Simulation summary

## CdK₄Cl₆ (space group R3̄c), neutral V_K defect (6-fold site), 44-atom cell, from the pure elements
PET-OMat-S (machine-learned potential) results
formation energy: 3.50 eV

## Rh3GeBi2 (space group Cmc21)
PBEsol results
remark: without LO-TO splitting
ω_max(Γ): 250 cm⁻¹

## Pt₂TaSe₃Te₃ (space group Cm), (010) face, 3.8 Å film
HSE06 results
work function φ: 5.64 eV

## ordered K₀.₅Rb₂.₅AuBr₂ (space group C2/m)
MACE-MPA-0 (machine-learned potential) results
G_VRH: 6.65 GPa
E_Hill: 16.98 GPa
highest Γ-point phonon frequency of the simulation cell: 109.9 cm⁻¹
energy of mixing ΔE_mix (reference states: Rb₃AuBr₂ and K₃AuBr₂, both in space group Immm): 1.044 meV/atom
Poisson's ratio (Hill): 0.277
polycrystalline longitudinal sound velocity: 2.344 km s⁻¹

## CdBaOPo (space group P6₃mc), (112̄0) face, 6.7 Å film
PBEsol results
electron affinity (EA): 2.84 eV

## Ni₇W (space group P6̄m2), neutral W_Ni defect (site 3 of 3), 24-atom cell
HSE06 results
remark: doubtful: the average over energy may be far from the value at the Fermi level itself, and can even change the other way
DOS within ~0.4 eV of EF: 0.602 states/eV per atom

## SiSe₂ (space group P2₁/c), Cr_Si defect (site 1 of 2), 1 in 8
r2SCAN+D3(BJ) results
total spin magnetic moment of the cell: 2 μB
largest single-site spin moment (m_max): 2.292 μB

## InAu₂Hf₂ (space group P4₂/mnm), Tl_In defect, 1 in 8
PET-OMat-S (machine-learned potential) results
substitution energy: 0.69 eV

## ZrSi₂ (space group C2/c), Sb_Si defect (next to 2 Si and 6 Zr), 1 in 20
r²SCAN results
DOS within ~0.4 eV of EF: 0.294 states/eV per atom

## VTiGe (space group P4/nmm), (001) face, 7.0 Å film
r2SCAN+SOC results
DOS within ~0.2 eV of EF: 0.785 states/eV per atom
largest single-site spin moment (m_max): 0.901 μB
maximum on-site orbital magnetic moment (absolute value): 0.011 μB

## BaGeOsO₆ (space group P312)
MACE-MPA-0 (machine-learned potential) results
formation enthalpy: -1.86 eV atom⁻¹

## Cr3Si-type SnMo₃, Ti_Sn defect, 1 in 8
r2SCAN+SOC results
DOS within ~0.4 eV of EF: 0.562 states/eV per atom

## Mg3Rh2Zn4 (space group C2/m)
HSE12s results
DOS within ~0.2 eV of EF: 0.282 states/eV per atom

## ordered Ge₀.₇₅Si₀.₂₅ (space group Pmc2₁), Al_Ge defect (site 3 of 3), 1 in 24
HSE06 results
calculated width of the largest electronic gap close to EF: 0.585 eV
calculated highest occupied to lowest unoccupied eigenvalue gap: 0.000 eV

## Al₈Ge (space group I4/mmm)
SCAN results
remark: doubtful
DOS within ~0.4 eV of EF: 0.429 states/eV per atom

## FeYO₃ orthoferrite, (001) face, 10.3 Å film
PBEsol results
DOS within ~0.2 eV of EF: 0.439 states/eV per atom
DOS spin polarization near EF: -99.47 %
largest single-site spin moment (m_max): 3.470 μB

## NiIrGe₂Si₂ (space group R3̄m), As_Ge defect, 1 in 8
SevenNet-0 (machine-learned potential) results
substitution energy: 0.04 eV

## YPt3As (space group I4mm), (100) surface, 10.0 Å film
HSE06 results
calculated bandgap energy: 0.00 eV

## ordered LaZnSi₀.₇₅Ge₀.₂₅ (space group C2)
HSE06 results
DOS within ~0.4 eV of EF: 0.420 states/eV per atom

## ordered In₀.₅GaAl₀.₅O₃ (space group R3̄)
PBEsol+D3 results
remark: doubtful: it includes the strain energy of another functional's geometry
formation enthalpy: -2.11 eV atom⁻¹

## beta-Mn-type Al₂Mo₃C, Tl_Al defect, 1 in 8
r2SCAN-L results
remark: doubtful: it includes the strain energy of another functional's geometry
substitution energy: 2.26 eV

## Zn4S2SeTe (space group P-4m2), P substituting for S, 1 in 8
vdW-DF2 results
remark: doubtful: it includes the strain energy of another functional's geometry
substitution energy: 1.76 eV

## Zn3Ta2O8 (space group C2/c), boron replacing zinc (site 2 of 2), 1 out of 6
PBEsol results
total spin magnetic moment of the cell: 0.937 μB
largest single-site spin moment (m_max): 0.210 μB

## Mg3ZnO4 (space group Imm2), (100) surface, 7.0 Å film
vdW-DF-C09 results
ionization potential: 5.11 eV

## MoNb₄ (space group I4/m), (110) face, 5.1 Å film
LDA results
work function φ: 3.59 eV

## CoW₂ (space group I4/mcm)
EAM (force field) results
volume per atom: 14.5 Å³ per atom

## Sr2La2CoTe2O12 (space group R-3)
r²SCAN results
remark: doubtful: two programs disagree under PBEsol
volume per atom: 13.1 Å³ per atom

## BiLaO₃ (space group R3̄), (101̄1) face, 10.2 Å film
HSE06 results
surface formation energy: 0.65 J m⁻²

## CoFe₂ (space group P3̄m1), (101̄0) face, 3.4 Å film
HSE06 results
DOS within ~0.2 eV of EF: 0.317 states/eV per atom
DOS spin polarization near EF: -25.88 %
largest single-site spin moment (m_max): 3.275 μB

## ScCa₂O₃ (space group Immm), (001) face, 14.8 Å film
r²SCAN results
surface formation energy: 0.81 J m⁻²

## Ga₂Y (space group P6/mmm)
AM05 results
DOS within ~0.4 eV of EF: 0.427 states/eV per atom

## Ga₂Ni₄La₃ (space group C2/m)
PBEsol results
volume per atom: 18.9 Å³ per atom
lab value: volume 19.89 Å³/atom (diffraction)